DFT results

Calculations on GaN in P6₃/mmc with GFN1-xTB (tight binding) yield a volume per atom of 11.3 Å^3/atom. Measurements on GaN (P63mc) find a volume of 11.52 Å³/atom (diffraction).

With DFT (PBE), we obtain for hexagonal La2O3 in P-3m1 a bulk modulus B_0 of 114 GPa. In experiments on it, the bulk modulus is 102 GPa (powder, high-pressure X-ray diffraction).

With r2SCAN meta-GGA, we obtain for B2 LuAu (+2% isotropic strain within the (001) plane) a crystal density of 14.11 g/cc, a mean nearest-neighbor separation of 3.054 angstrom, a minimum distance from Lu to its nearest neighbors of 3.054 angstrom and a longest center-to-vertex distance in the Lu coordination polyhedron of 3.054 angstrom.

Calculations on RbNiF4 in Pmmn with PBE+U yield a volume per atom of 15.2 Å^3/atom.